Calculated properties

r2SCAN gives K2Te (#225) (+2% isotropic strain within the (001) plane) (remark: doubtful) a direction-averaged hole mass m_h (harmonic mean) of 2.538 mₑ.

PBE+SOC gives cubic K3Sb (remark: doubtful) a direction-averaged hole mass m_h (harmonic mean) of 0.376 mₑ.

PBE predicts that cubic SrF2 (Fm-3m) (remark: doubtful) has a direction-averaged hole mass m_h (harmonic mean) of 2.310 mₑ.

r2SCAN gives B2NP (P3m1) a direction-averaged hole mass m_h (harmonic mean) of 0.301 mₑ.

LDA gives CsO3Cl (#160) a direction-averaged hole mass m_h (harmonic mean) of 2.867 mₑ.

rev-vdW-DF2 gives Ge2STe (#160) a direction-averaged hole mass m_h (harmonic mean) of 0.220 mₑ, an arithmetic mean of the Voigt and Reuss shear moduli of 24.54 GPa, a Young's modulus (Voigt–Reuss–Hill average) of 61.07 GPa, a single-crystal elastic constant C11 of 99.00 GPa and a single-crystal elastic constant C12 of 27.97 GPa.

PBEsol predicts that T2-MgAl2C2 (#164) (P = 8 GPa) has a direction-averaged hole mass m_h (harmonic mean) of 0.612 mₑ.

PBEsol predicts that Ga3AlP4 (#121) has a direction-averaged hole mass m_h (harmonic mean) of 0.242 mₑ.

PBEsol predicts that rutile MgF2 (-2% [001] uniaxial strain) has a direction-averaged hole mass m_h (harmonic mean) of 2.918 mₑ, an E(ε) − E(0) of 2.789 meV atom⁻¹ and a σ (uniaxial, tension positive) of -3.354 GPa.

optB86b-vdW gives LiNbO2 (P63/mmc) (at 8 GPa) a direction-averaged hole mass m_h (harmonic mean) of 0.618 mₑ.

LAK predicts that chalcopyrite CuGaTe2 (I-42d) has a direction-averaged hole mass m_h (harmonic mean) of 0.189 mₑ. Measurements on CuGaTe2 (I-42d) find a hole mass of 0.65 m_e (powder, doped, 300 K, density-of-states mass from measured Seebeck and Hall data).

LDA predicts that half-Heusler TiCoSb (-1.2% isotropic strain within the (001) plane) (remark: doubtful) has a direction-averaged hole mass m_h (harmonic mean) of 0.781 mₑ. When unstrained TiCoSb (half-Heusler C1b, F-43m) is measured, the hole mass is 0.59 m_e (single crystal, light holes, ARPES).

LDA gives CuAu-ordered InGaP2 (P-4m2) a direction-averaged hole mass m_h (harmonic mean) of 0.162 mₑ and an alloy formation enthalpy from the F-43m parent compounds InP and GaP of 24.43 meV atom⁻¹.

LDA gives rocksalt CaSe (P = 2 GPa) a direction-averaged hole mass m_h (harmonic mean) of 0.358 mₑ.

WC predicts that zincblende CdTe (#216) (+1.2% isotropic strain within the (001) plane) has a direction-averaged hole mass m_h (harmonic mean) of 0.123 mₑ. Experiment gives unstrained CdTe (zincblende, F-43m) a hole mass of 0.66 m_e (77 K).

TPSS predicts that NaSbF6 (#225) (+3% [111] uniaxial strain) (remark: doubtful) has a direction-averaged hole mass m_h (harmonic mean) of 5.628 mₑ.

PBE predicts that Al3P2As (#119) (cell parameters taken from Ga3P2As) has a direction-averaged hole mass m_h (harmonic mean) of 0.318 mₑ.

GFN1-xTB (tight binding) gives BN (P-6m2) (remark: doubtful) a direction-averaged hole mass m_h (harmonic mean) of 1.854 mₑ.

PBEsol gives Cd2SSe (#115) (ε_biax = -2.4% in the (001) plane, all other strains zero) a direction-averaged hole mass m_h (harmonic mean) of 0.193 mₑ, an E(ε) − E(0) of 12.38 meV atom⁻¹ and a direction-averaged in-plane stress σ_ip (positive for tension) of -3.220 GPa.

PBEsol predicts that wurtzite AlN (+1% [11-20] uniaxial strain) has a direction-averaged hole mass m_h (harmonic mean) of 0.647 mₑ, an E(ε) − E(0) of 0.995 meV atom⁻¹ and a σ (uniaxial, tension positive) of 3.079 GPa.

r2SCAN+rVV10 predicts that vacancy-ordered double perovskite Cs2TeCl6 (Fm-3m) has a direction-averaged hole mass m_h (harmonic mean) of 1.960 mₑ.

PBEsol gives In2AlPAs2 (#119) a direction-averaged hole mass m_h (harmonic mean) of 0.110 mₑ, an arithmetic mean of the Voigt and Reuss shear moduli of 32.46 GPa, a Young's modulus (Voigt–Reuss–Hill average) of 83.41 GPa, a single-crystal elastic constant C11 of 115.2 GPa and a single-crystal elastic constant C12 of 28.98 GPa.

PBEsol gives Na3AgBr4 (Pm-3m) (remark: doubtful) a direction-averaged hole mass m_h (harmonic mean) of 0.554 mₑ.

r2SCAN predicts that In3AlN4 (R-3m) (remark: doubtful) has a direction-averaged hole mass m_h (harmonic mean) of 0.649 mₑ.

r2SCAN predicts that InAl2As2Sb (I-4m2) has a direction-averaged hole mass m_h (harmonic mean) of 0.180 mₑ.

r2SCAN gives zincblende BP (P = 5 GPa) a direction-averaged hole mass m_h (harmonic mean) of 0.259 mₑ.

LDA gives KNa3I4 (#221) a direction-averaged hole mass m_h (harmonic mean) of 0.765 mₑ.

BLYP+D3 gives GaAl2Sb2As (#119) a direction-averaged hole mass m_h (harmonic mean) of 0.078 mₑ, an arithmetic mean of the Voigt and Reuss shear moduli of 33.73 GPa, a Young's modulus (Voigt–Reuss–Hill average) of 83.40 GPa, a single-crystal elastic constant C11 of 104.5 GPa and a single-crystal elastic constant C12 of 15.86 GPa.

r2SCAN gives zincblende SiGe (#216) (-1% isotropic strain within the (001) plane) a direction-averaged hole mass m_h (harmonic mean) of 0.160 mₑ, an E(ε) − E(0) of 2.235 meV atom⁻¹ and a direction-averaged in-plane stress σ_ip (positive for tension) of -1.696 GPa.

TPSS predicts that ZrSiC2 (#156) has a direction-averaged hole mass m_h (harmonic mean) of 0.377 mₑ.

PBE predicts that Bi2O2Se (#139) (ε_biax = +2.25% in the (001) plane, all other strains zero) (remark: doubtful: the gap is so narrow that the bands may be inverted) has a direction-averaged hole mass m_h (harmonic mean) of 0.494 mₑ. When unstrained Bi2O2Se (I4/mmm) is measured, the hole mass is 2.41 m_e (single crystal, longitudinal, ARPES).

GLLB-SC predicts that 3R-AgInO2 (remark: doubtful) has a direction-averaged hole mass m_h (harmonic mean) of 1.499 mₑ.